Calculations on zinc silicon nitride (ZnSiN2) (R3m) (-4.5% (0001) biaxial strain, out-of-plane dimension fixed) with HSE06@PBE yield a calculated band gap of 2.14 eV. Calculations on HfZr2N3 (P-3m1) with r²SCAN yield a calculated band gap of 0.00 eV. Calculations on α-elemental tin (Fd-3m) ((001)-plane biaxial strain: +1.5%) with GGA-PBE yield a calculated band gap of 0.00 eV. When unstrained Sn (α, Fd-3m) is measured, the band gap is 0.0 eV (300 K). Calculations on cubic niobium(IV) carbide ((001)-plane biaxial strain: +2%) with PBEsol+SOC yield a calculated band gap of 0.00 eV. As measured, unstrained NbC (Fm-3m) has a band gap of 0 eV (a metal, no gap). With PBE0@PBE, we obtain for MgCdS2 (P3m1) (uniaxial strain ε = +3% along [0001]) a calculated band gap of 3.57 eV. With HSE, we obtain for wurtzite mercury(II) sulfide (P63mc) a calculated band gap of 0.50 eV. Measurements on HgS (P3121) find a band gap of 2.1 eV (red form). With GLLB-SC, we obtain for LiBC (P63/mmc) (+1% uniaxial strain along [1-100]) a calculated band gap of 2.00 eV. With vdW-DF, we obtain for Sr2Bi (I4/mmm) a calculated band gap of 0.00 eV. With PBE+D3(BJ), we obtain for tricalcium diantimonide (Ca3Sb2) (P-3m1) a calculated band gap of 0.36 eV. With GGA-PBEsol, we obtain for GaAlN2 (P3m1) ((11-20)-plane biaxial strain: +2%) a calculated band gap of 2.44 eV. With GGA-PBEsol, we obtain for Sc3AlN4 (I4/mmm) (+1% (001) biaxial strain, out-of-plane dimension fixed) a calculated band gap of 0.30 eV. Calculations on aluminium arsenide (AlAs) with GW (G₀W₀@PBEsol) yield a calculated band gap of 1.98 eV. When it is measured, the band gap is 2.15 eV (zincblende, 298 K). With rVV10, we obtain for boron nitride (BN) (Fmm2) a calculated band gap of 3.37 eV. As measured, BN (phase not stated) has a band gap of 6.4 eV (300 K, indirect). With LDA, we obtain for indium monophosphide (InP) a calculated band gap of 0.60 eV. Experiment gives InP (F-43m) a band gap of 1.42 eV (zincblende). Calculations on Ir3Pt (P-6m2) with GGA-PBE yield a calculated band gap of 0.00 eV. Calculations on rock-salt potassium fluoride with HSE06@PBE yield a calculated band gap of 8.45 eV. Experimentally, it has a band gap of 11.0 eV.